Formula  Symmetry  System  Functional  Work function [eV]  experiment
Zr4AlC2  Cmcm  (001) surface  DFT (PBEsol)  3.64  -
CuPd₅Se₈  C2/m, #12  (512̄) facet  DFT (r2SCAN)  5.42  -
LaPdSn  P6₃/mmc, #194  (101̄2) facet  DFT (r2SCAN)  3.32  -
Zr3Si  P42/n  (101) surface  r²SCAN+rVV10  3.60  -
SrMg₂Cu₉  P6₃/mmc, #194  (101̄0) facet  DFT (r2SCAN)  3.55  -
Ti₂Mn₃Si  P6₃/mmc, #194  (101̄0) facet  DFT (r2SCAN)  4.40  -
LaScPd₂Ge₂  P3̄m1, #164  (011̄2) facet  DFT (r2SCAN)  3.37  -
ZrFe₃Ge₂  P6₃/mmc, #194  (101̄4) facet  DFT (r2SCAN)  4.33  -
Rh₃SnB  P4/mbm, #127  (100) facet  DFT (r2SCAN)  4.25  -
A15 Mo3Al  Pm-3n  (221) surface  DFT (r2SCAN)  4.14  -
iridium  -  (110) facet  r²SCAN+rVV10  5.24  work function 5.42 eV (single crystal, (110) face, recommended value from a review of measurements)
Y₅Ir₂Te₂  Cmce, #64  (100) facet  DFT (r2SCAN)  3.84  -